Computed values

At the PBE level, vacancy-ordered double perovskite Rb2TiCl6 [Fm-3m] shows an average volume per atom of 29.9 Å3/atom. In the lab, it shows a volume of 27.13 Å³/atom (diffraction).

At the r2SCAN+U+rVV10 level, CsMnCl3 [R-3m] shows an average volume per atom of 27.5 Å3/atom. Experimentally, it has a volume of 27.94 Å³/atom (diffraction).

According to r2SCAN+rVV10, KNa2CuO2 [I4mm] has an average volume per atom of 16.5 Å3/atom.

According to r2SCAN, C14 Laves phase Mo2Ni3Si has an average volume per atom of 12.0 Å3/atom.

At the r2SCAN+rVV10 level, TlCl2 [P4/nbm] shows an average volume per atom of 30.4 Å3/atom.

According to r2SCAN+rVV10, Cu2TcI6 [R-3] has an average volume per atom of 31.7 Å3/atom.

According to r2SCAN, Sr7NbSi2N9 [P2_1/m] has an average volume per atom of 16.4 Å3/atom.

According to r2SCAN+rVV10, WMoTe4 [Pmma] has an average volume per atom of 25.7 Å3/atom.

According to HSE06, Ba2LaReO6 [I4/m] has an average volume per atom of 15.7 Å3/atom.

According to r2SCAN+rVV10, OsI3 [Pmmn] has an average volume per atom of 33.3 Å3/atom.

At the r2SCAN+rVV10 level, K2Mn3SnAs4 [Cm] shows an average volume per atom of 24.6 Å3/atom.

At the r2SCAN level, ThMnNi4 [P-6m2] shows an average volume per atom of 14.4 Å3/atom.

At the r2SCAN+rVV10 level, BaMg2N2 [I4/mmm] shows an average volume per atom of 15.6 Å3/atom.

According to PBE, Hf4WOsSb2 [I4/mcm] (spin polarisation off) has an average volume per atom of 20.3 Å3/atom.

At the PBE level, CoSn(BO3)2 [R-3] shows an average volume per atom of 9.9 Å3/atom.

At the r2SCAN level, Cr2PuO7 [Cmc2_1] shows an average volume per atom of 11.7 Å3/atom.